{"formula": "W2Nb2STe7", "sg": "Cm", "xc": "r²SCAN", "calculated band gap [eV]": 0.00}
{"formula": "InGaSe2", "sg": "R3m", "case": "(0001) in-plane biaxial strain of +1%", "xc": "r²SCAN+D3(BJ)", "calculated band gap [eV]": 0.56}
{"formula": "Pb2SSe", "sg": "Pmm2", "case": "+1% uniaxial deformation along [010]", "measured": "unstrained PbS0.5Se0.5 (alloy, Fm-3m): band gap = 0.33 eV (300 K)", "xc": "HSE06", "remark": "doubtful: the step to a band edge, which was taken from another method's bands, may not hold here", "calculated band gap [eV]": 1.00}
{"formula": "Ge2OF5", "sg": "C2/m", "xc": "LAK", "calculated band gap [eV]": 4.06}
{"formula": "Cd5S2Se2Te", "sg": "I-4m2", "case": "biaxially strained by +1.5% in the (100) plane, cell otherwise fixed", "xc": "TPSS", "calculated band gap [eV]": 0.61}
{"formula": "matlockite-type BaFCl", "sg": "P4/nmm", "case": "at 0.5 GPa", "xc": "HSE06@PBE", "calculated band gap [eV]": 6.85}
{"formula": "AlGa2Sb3", "sg": "Imm2", "case": "at 8 GPa", "xc": "HSE06@PBE", "calculated band gap [eV]": 1.30}
{"formula": "Zn4SnSiO8", "sg": "F-43m", "xc": "HSE06@PBE", "calculated band gap [eV]": 3.23}